{"formula": "Mo2SeTe3", "sg": "Pm", "xc": "vdW-DF2", "mean density of states in a window of roughly ±0.2 eV centred on E_F [states/eV per atom]": 0.289}
{"formula": "ScHf3N4", "sg": "Cmmm", "case": "on the lattice of ScTi3N4", "xc": "GGA-PBEsol", "average nearest-neighbour interatomic distance [angstrom]": 2.123, "average distance from the Hf site to its 6 nearest neighbors [angstrom]": 2.135}
{"formula": "Sr2CrSbO6", "sg": "C2/m", "xc": "r²SCAN", "remark": "without LO-TO splitting", "maximum zone-center phonon frequency (no LO-TO splitting) [1/cm]": 791}
{"formula": "TiSiC2", "sg": "P6_3mc", "xc": "GLLB-SC", "conduction-band effective mass [m_0]": 0.48}
{"formula": "Ba2SrO3", "sg": "Immm", "case": "-1.5% uniaxial strain along [010]", "xc": "r²SCAN", "lattice constant a [angstrom]": 3.826, "b-axis length [angstrom]": 5.336, "c-axis lattice parameter [angstrom]": 11.61, "density ρ [g cm⁻³]": 5.749, "average nearest-neighbour interatomic distance [angstrom]": 2.642, "shortest Ba–neighbor distance in the first coordination shell [angstrom]": 2.672}
{"formula": "Sc6PtAl2", "sg": "P-62m", "xc": "GGA-PBEsol", "single-crystal elastic constant C33 [GPa]": 94.40, "single-crystal elastic constant C44 [GPa]": 46.11, "Poisson's ratio ν_H in the Hill approximation": 0.284, "longitudinal sound velocity v_l (polycrystalline) [km/s]": 5.245, "polycrystalline transverse sound velocity [km/s]": 2.880, "elastic-constant Debye temperature T_D [K]": 347.3}
{"formula": "YTeBr", "sg": "Pmmn", "case": "+1% biaxial strain in the (001) plane", "xc": "rVV10", "energy relative to the unstrained structure [meV per atom]": 1.814, "mean in-plane stress (negative in compression) [GPa]": 0.814}
{"formula": "Hf4SnC2Se", "sg": "P-6m2", "xc": "GGA-PBEsol", "ΔE_f [eV atom⁻¹]": -1.05}
{"formula": "InAlN2", "sg": "P3m1", "case": "+0.5% biaxial strain in the (11-20) plane", "xc": "GGA-PBEsol", "energy relative to the unstrained structure [meV per atom]": 0.610, "mean in-plane stress (negative in compression) [GPa]": 1.569}
{"formula": "TiNbRuAl5", "sg": "P4/mmm", "xc": "PET-OMat-S (machine-learned potential)", "remark": "without LO-TO splitting", "maximum zone-center phonon frequency (no LO-TO splitting) [1/cm]": 356}
{"formula": "Pb2SnSTe2", "sg": "P3m1", "xc": "HISS", "average volume per atom [Å³/atom]": 31.1}
{"formula": "Sr2Au3Ga", "sg": "Pmm2", "xc": "AM05", "mean density of states in a window of roughly ±0.4 eV centred on E_F [states/eV per atom]": 0.519}
{"formula": "W2TiMoSe8", "sg": "Pmm2", "case": "+1.5% shear strain between [010] and [100]", "xc": "GFN1-xTB (tight binding)", "remark": "doubtful: it relaxed to a cell whose proportions differ from the given one's by over 8%; without LO-TO splitting", "maximum zone-center phonon frequency (no LO-TO splitting) [1/cm]": 301}
{"formula": "C49 TiSi2", "sg": "Cmcm", "case": "+1% biaxial strain in the (100) plane", "xc": "HSE", "remark": "without LO-TO splitting", "maximum zone-center phonon frequency (no LO-TO splitting) [1/cm]": 466}
{"formula": "Cu3Au-type CrPt3", "xc": "r²SCAN", "net spin moment [Bohr magnetons per atom]": 0.75, "expt.": "net moment 0.63 μB/atom (from the magnetisation, on an annealed alloy)"}
{"formula": "YSc2InN4", "sg": "Pmmm", "xc": "GGA-PBEsol", "lowest optical phonon frequency at Γ (imaginary shown as negative) [1/cm]": 88.28}
{"formula": "BaMgIn3", "sg": "I-4m2", "case": "-1% biaxial strain in the (001) plane", "xc": "HSE", "average volume per atom [Å³/atom]": 29.2}
{"formula": "WMo2Pt", "sg": "Ama2", "xc": "r²SCAN", "density ρ [g cm⁻³]": 15.25, "average nearest-neighbour interatomic distance [angstrom]": 2.565, "lattice constant a [angstrom]": 4.971, "b-axis length [angstrom]": 7.072, "c-axis lattice parameter [angstrom]": 7.073, "average distance from the W site to its 14 nearest neighbors [angstrom]": 2.900}
{"formula": "MgLaCuP2", "sg": "P3m1", "case": "-2.4% biaxial strain in the (11-20) plane, other dimensions held", "xc": "HSE", "calculated smallest direct gap [eV]": 1.799, "energy relative to the unstrained structure [meV per atom]": 15.14, "mean in-plane stress (negative in compression) [GPa]": -5.152}
{"formula": "NaAgLiRhH6", "sg": "F-43m", "xc": "GGA-PBEsol", "average ε_∞": 5.819, "directionally averaged long-wavelength refractive index": 2.412, "n_e − n_o": 0.000}
{"formula": "K4PdPtH4", "sg": "Cmmm", "xc": "r²SCAN", "conduction-band effective mass [m_0]": 0.36}
{"formula": "Ni4Sn5Ge3", "sg": "P-43m", "case": "+0.8% uniaxial strain along [001]", "xc": "r²SCAN+SOC", "remark": "doubtful", "mean density of states in a window of roughly ±0.4 eV centred on E_F [states/eV per atom]": 0.342}
{"formula": "Ba4SbICl4", "sg": "Cm", "xc": "r²SCAN", "static k value": 9.2}
{"formula": "Cs2Pb2O3", "sg": "R-3m", "xc": "r²SCAN", "lowest optical phonon frequency at Γ (imaginary shown as negative) [1/cm]": 17.19, "average ε_∞": 4.370, "directionally averaged long-wavelength refractive index": 2.090}